First-principles data

Within DFT-PBEsol, monoclinic InN2Sc (space group Cm, No. 8) is found to have a m_h* (harmonic average over directions) of 0.542 m_0.
orthorhombic As2MoNb (space group Pmm2, No. 25) (+3% biaxial strain in the (010) plane) was studied in DFT-PBEsol, where its unit-cell parameter a equals 3.449 Å, its unit cell dimension b equals 3.309 Å, its lattice parameter c equals 5.977 Å, its density ρ equals 8.246 g/cm^3, its mean NN distance equals 2.580 Å and its distance from molybdenum to the closest atom in its first coordination shell equals 2.571 Å.
Within DFT-r2SCAN, cubic cesium germanium triiodide (space group Pm-3m, No. 221) is found to have an electron effective mass m* of 0.10 m_0.
monoclinic HgS2Zn (space group P2, No. 3) was studied in DFT-r2SCAN, where its m_h* (harmonic average over directions) equals 0.745 m_0.
orthorhombic MoSi8Ta2W (space group Cmm2, No. 35) (-1% biaxial strain in the (100) plane) was studied in DFT-PBE, where its mean atomic volume equals 14.0 Å3/atom.
Within SevenNet-0 (machine-learned potential), rhombohedral MgO6Si2Zn (space group R3, No. 146) is found to have a mean atomic volume of 9.2 Å3/atom.
cubic O6Os2Rb (space group Fd-3m, No. 227) (-0.75% biaxial strain in the (001) plane) was studied in DFT-PBEsol, where its computed band gap equals 0.00 eV. When unstrained O6Os2Rb (Fd-3m) is measured, the band gap is 0 eV (a metal, no gap).
tetragonal KNi2Se2 (space group I4/mmm, No. 139) (+2% biaxial strain in the (001) plane, other dimensions held) was studied in DFT-PBEsol, where its frequency of the lowest Γ-point optical mode (negative values denote imaginary frequencies) equals 26.35 cm^-1.
Within DFT-PBE, hexagonal CdClHO (space group P63mc, No. 186) (+2.4% uniaxial strain along [11-20]) is found to have an average transverse strain of -0.911 %.
Within DFT-PBE, HfTiO2 (space group P-6) is found to have a density of states within about 0.4 eV of the Fermi energy of 0.168 states/eV per atom.
Within DFT-PBE, rhombohedral CaMgO2 (calcium magnesium oxide) (space group R-3m, No. 166) is found to have a ΔE vs. P4/mmm order of -72.99 meV/atom.
Within WC, hexagonal GaInO3 (space group P63/mmc, No. 194) (+1.6% biaxial strain in the (0001) plane) is found to have a m_h* (harmonic average over directions) of 1.532 m_0.
Within DFT-PBE, orthorhombic Al4AsP2Sb (space group Pmm2, No. 25) (remark: doubtful) is found to have a ⟨ε_∞⟩ of 9.616 and a n_∞ (orientational average) of 3.101.
tetragonal SrSnO3 (space group I4/mcm) was studied in DFT-PBE, where its ΔE_f equals -2.21 eV atom⁻¹.
tetragonal Mg2N2Sr (space group P4mm, No. 99) (-1.5% uniaxial strain along [100], other dimensions held) was studied in DFT-PBEsol, where its electron effective mass m* equals 0.23 m_0.
hexagonal HfN2V (space group P-6m2, No. 187) (-1.2% biaxial strain in the (0001) plane) was studied in DFT (LDA), where its mean atomic volume equals 9.5 Å3/atom.
orthorhombic Li2GeO3 (lithium metagermanate) (space group Cmc21, No. 36) was studied in DFT-PBEsol, where its unit-cell parameter a equals 9.616 Å, its unit cell dimension b equals 5.464 Å, its lattice parameter c equals 4.852 Å, its density ρ equals 3.505 g/cm^3 and its mean NN distance equals 1.809 Å. Measurements on Li2GeO3 (Cmc21) find a = 9.634, b = 5.481, c = 4.843 Å (diffraction, on the paper's own axes) and a density of 3.53 g/cm³ (294 K).
monoclinic As2Ga3P (space group Cc, No. 9) (+2.25% biaxial strain in the (010) plane) was studied in PBE0@PBE, where its computed direct band gap equals 1.874 eV.
Within PW91, cubic NbTaW2 (space group F-43m, No. 216) (at 3 GPa) is found to have a computed band gap of 0.00 eV.
NaI (space group Fm-3m) was studied in PET-OMAD-S+D3(BJ) (machine-learned potential), where its Voigt–Reuss–Hill shear modulus equals 10.93 GPa, its Young's modulus E in the Hill approximation equals 27.74 GPa, its C11 equals 47.01 GPa, its C12 equals 6.47 GPa, its C44 equals 7.04 GPa and its Hill-averaged Poisson ratio equals 0.269. Measurements on it find a shear modulus of 8.5 GPa (cubic, 293 K, polycrystal average from single-crystal data), a Young's modulus of 22 GPa, a C11 of 30.35 GPa (NaCl type, single crystal, 298 K), a C12 of 9.12 GPa (single crystal, 300 K), a C44 of 7.33 GPa (300 K) and a Poisson's ratio of 0.28.
Within DFT (LDA), tetragonal Co6TaTi (space group P4/mmm, No. 123) is found to have a K_0 of 277 GPa.
ScGaN2 (space group Pmmn) (on the lattice of ScInN2) was studied in DFT-PBE (remark: without LO-TO splitting), where its highest Γ-point phonon frequency equals 502 cm^-1.
Within DFT-r2SCAN, orthorhombic Mo2P4TaW (space group Amm2, No. 38) is found to have a ΔE_f of -0.70 eV atom⁻¹.
Within DFT-PBEsol, a sheet of PbSnGeTe4 (+1.6% biaxial strain in its plane) is found to have a density of states within about 0.2 eV of the Fermi energy of 0.515 states/eV per atom, a strain-induced change in total energy of 2.449 meV/atom and a mean in-plane 2D stress (positive = tensile) of 1.192 N/m.
trigonal AlAsIn3P3 (space group P3m1, No. 156) was studied in DFT-PBEsol (remark: doubtful: the k-mesh, or the interpolation on it, may be too coarse), where its static k value equals 13.9.
HgTaO3 (space group Pm-3m) was studied in SevenNet-0 (machine-learned potential), where its ΔE_f equals -1.91 eV atom⁻¹.
CaSrNb2O6 (space group P4/mmm) was studied in MACE-MPA-0 (machine-learned potential), where its C44 equals 41.51 GPa, its Hill-averaged Poisson ratio equals 0.333, its longitudinal sound speed in the polycrystalline material equals 7.319 km/s, its transverse elastic wave velocity in the polycrystal equals 3.662 km/s and its Debye temperature from elastic constants equals 515.4 K.
Within DFT-PBEsol, rhombohedral La4O9Y2 (space group R3, No. 146) (-1% biaxial strain in the (0001) plane) is found to have a m_h* (harmonic average over directions) of 2.272 m_0, a strain-induced change in total energy of 2.427 meV/atom and a mean in-plane stress σ_∥ (positive = tensile) of -2.622 GPa.
Within DFT-PBEsol, cubic Au4InP (space group F-43m, No. 216) (on the lattice of Au4InAs) (remark: doubtful) is found to have a density of states within about 0.2 eV of the Fermi energy of 0.391 states/eV per atom.
rhombohedral Al3AuHf2 (space group R-3m, No. 166) was studied in PW91, where its density of states within about 0.2 eV of the Fermi energy equals 0.679 states/eV per atom.
rhombohedral Al2CoCu2 (space group R3m, No. 160) was studied in SevenNet-l3i5 (machine-learned potential) (remark: without LO-TO splitting), where its highest Γ-point phonon frequency equals 415 cm^-1.
Within DFT (LDA), tetragonal CoNiW2 (space group P4/mmm, No. 123) (remark: not the ground state) is found to have a magnetization M of 0.00 μB per atom.